| Formula | Space group | Case | Functional | Remark | Result | measured |
|---|---|---|---|---|---|---|
| Ga4Te3SSe2 | P1 | - | PBE | - | enthalpy of formation -0.5 eV per atom | - |
| CaF2-type FeSi2 | - | (111) surface, 12.4 Å thick film | PBE | - | electron work function 5.0 eV | FeSi2 (Cmce): work function = 4.7 eV (film, ultraviolet photoelectron spectroscopy) |
| rutile (TiO2) | - | (110) surface, 6.5 Å thick film | r2SCAN+rVV10 | - | E_surf 0.7 J m-2 | TiO2 (rutile, P42/mnm): mean surface energy = 2.2 J/m² (anhydrous surface) |
| W2SSe3 | P3m1 | neutral S vacancy defect (VS), 24 atoms per supercell, pure elements as reference | PBE | doubtful: it includes the strain energy of another functional's geometry | defect formation energy 3.3 eV | - |
| AlScO3 | R-3 | (11-20) surface, 10.0 Å thick film | r²SCAN | - | ionization potential (IP) 6.6 eV | - |
| In2AlGaP4 | Cm | (010) surface, 4.0 Å film | r²SCAN | - | electron affinity (EA) 3.6 eV | - |
| MgCdSSe | P3m1 | (11-20) surface, 4.2 Å thick film | HSE06@PBE | - | calculated direct band gap 3.709 eV | - |
| 3R-MoSSe | - | two-dimensional (2D) nanosheet, N = 2 layers | LDA (VWN) | - | calculated band gap E_g 0.8 eV | MoSSe (P3m1): optical gap = 1.78 eV (film, 1 layer, 0 K, photoluminescence of the neutral exciton) |
| Al4GaAs3Sb2 | R3m | - | PBE | - | conduction-band effective mass 0.07 m_0 | - |
| Ge4H | - | two-dimensional (2D) nanosheet, chlorine replacing the outermost hydrogen | WC | - | calculated band gap E_g 0.2 eV | - |
| chalcopyrite MgSiN2 | - | neutral Mg vacancy defect (VMg), 32 atoms per supercell, pure elements as reference | r²SCAN | doubtful: it includes the strain energy of another functional's geometry | defect formation energy 6.0 eV | - |
| cubic Laves phase V2Zr | - | Ti incorporated on the Zr sublattice (Ti_Zr), doped with 25% titanium | PBE | - | DOS within ~0.4 eV of E_F 1.776 states/eV per atom | - |